Calculated properties

Crystal & Space group & Method & Result & measured \\
\hline
BeKSb & P6$_3$/mmc, no. 194 & PBEsol & net spin moment 0.00 μB/atom & - \\
CrSeI & P42/mmc & HSE06 & calculated minimum direct band gap 0.54 eV & - \\
AsO$_8$PSb$_2$ & Pm, no. 6 & r²SCAN & cell volume per atom 14.7 A^3/atom & - \\
Cu$_7$Sb & I4/mmm, no. 139 & r²SCAN & ρ 9.13 g/cm³; E$_{hull}$ (compound itself excluded from the hull) 69 meV/atom; atomisation energy per atom 3.66 eV atom⁻¹; DOS at the Fermi level 0.29 per eV per atom & - \\
Br$_3$La$_2$N & Ibam, no. 72 & r²SCAN & cell volume per atom 27.7 A^3/atom & - \\
CTi$_7$ & R3m, no. 160 & phonons alone in PBEsol, at 300 K & electron mean free path at 300 K 2.6 nm & - \\
Cd$_2$Mn$_3$O$_8$ & C2/m, no. 12 & r2SCAN+U & cell volume per atom 11.3 A^3/atom & volume = 11.22 Å³/atom (diffraction) \\
Li3Sc(BO3)2 & P21/c & r²SCAN & ρ 2.62 g/cm³; E$_{hull}$ (compound itself excluded from the hull) 14 meV/atom; atomisation energy per atom 5.96 eV atom⁻¹ & - \\